- GeSi2O6 (space group P4_2/mnm): HSE theoretical band gap 5.95 eV
- Cs2Sr7 (space group P-3m1): r2SCAN+rVV10 volume per atom 62.0 Å3/atom
- Ba4Cu5Ag (space group R3m), (0001) surface plane: r²SCAN vacuum work function 2.53 eV
- Zr2Ni2Sn (space group P4/mbm), compare: mixture: GGA-PBEsol volume calculated with the PBEsol functional 16.70 Å3/atom, PBEsol formation enthalpy ΔH_f at 0 K -0.624 eV atom⁻¹ [experiment: volume = 17.05 Å³/atom (diffraction)]
- W2GaGeSi2 (space group Aem2): r²SCAN magnetic moment per atom 0.00 Bohr magnetons per atom
- Os4ZnSi3 (space group P4/mmm): r²SCAN volume per atom 12.8 Å3/atom
- Be2BPN4 (space group I-4): DD-r2SCANH theoretical band gap 6.05 eV
- Bi6Al5IrW6O36 (space group P321): HSE theoretical band gap 2.55 eV